formula; space group; case; theory; volume [Å³/atom]; experiment
ScGaN2; #5; -; DFT-PBE; 10.7; -
Co2SSb2O; #6; -; DFT-PBE; 16.0; -
Cd3ZnSeTe3; #160; -; DFT (LDA); 30.3; -
W2MoO9; #65; (001) in-plane biaxial strain of +3.6%; PET-OMat-S (machine-learned potential); 16.6; -
GeBi3SbS7; #156; -; optB88-vdW; 25.2; -
Zr6GaSn; #187; (0001) in-plane biaxial strain of -2%; PET-OMat-S (machine-learned potential); 21.1; -
Al2O3; R3m; +1.6% uniaxial strain along [0001]; DFT (LDA); 8.9; unstrained Al2O3 (R-3c): volume = 8.53 Å³/atom (diffraction)
Sc2TaBiO8; #82; -; DFT-PBEsol; 11.2; -
Cd5ZnSSe5; #6; under uniaxial strain of +2.4% in the [010] direction; RPBE; 29.1; -
Mo4Te3S5; #8; (100) in-plane biaxial strain of -1%; PBE+D3(BJ); 19.6; -
HfPtSe4; #10; (100) in-plane biaxial strain of -3.6%; PET-MAD-S 1.6+D3(BJ) (machine-learned potential); 22.3; -
Hf2Zr2TiN5; #166; -; DFT-PBEsol; 11.2; -
InCoO3; #194; -; PW91; 11.5; -
K2Ge2Br3I3; #47; at 1.5 GPa; PET-OMat-S (machine-learned potential); 35.9; -
fct FePt; -; -; DFT (LDA); 13.0; volume = 13.70 Å³/atom (diffraction)
SrAg2ZrSn2; R3m; -0.8% biaxial strain in the (0001) plane; DFT-PBEsol; 24.7; -